Ga$_2$BN$_3$ [Imm2], neutral Ga$_{N}$ (next to 1 B), 30-atom simulation cell | GW (G0W0@r2SCAN) | calculated max. energy gap near E$_F$: 1.921 eV | calculated occupied-unoccupied gap: 1.921 eV
ordered Rb$_{0.75}$K$_{0.25}$H [Pm$\bar{3}$m], neutral V$_{H}$ (next to 6 Rb), 32-atom simulation cell | DD-r2SCANH | calculated max. energy gap near E$_F$: 3.079 eV | calculated occupied-unoccupied gap: 2.247 eV | total magnetic moment per cell: 1 Bohr magnetons | max. atomic spin moment m$_s$: 0.017 Bohr magnetons
epsilon-InSe [P-6m2], Ru substituting for Se (site 1 of 2), 1 in 16 | DFT (r2SCAN) (remark: doubtful: the run may have ended in a false, metastable or unconverged electronic or spin state) | calculated max. energy gap near E$_F$: 0.255 eV | calculated occupied-unoccupied gap: 0.000 eV; vs experimental value: undoped InSe (P-6m2): band gap 1.31 eV (4 K, near-band-edge photoluminescence peak)
Sr3SiO5 [P4/ncc] | hybrid DFT (HSE06) | calculated max. energy gap near E$_F$: 5.497 eV | calculated occupied-unoccupied gap: 5.497 eV